Sr3V2O8 in R-3m; DFT-HSE06; lattice constant a: 5.635 Å; lattice constant c: 20.02 Å [lab value: a = 5.621, c = 20.1 Å (powder X-ray diffraction)]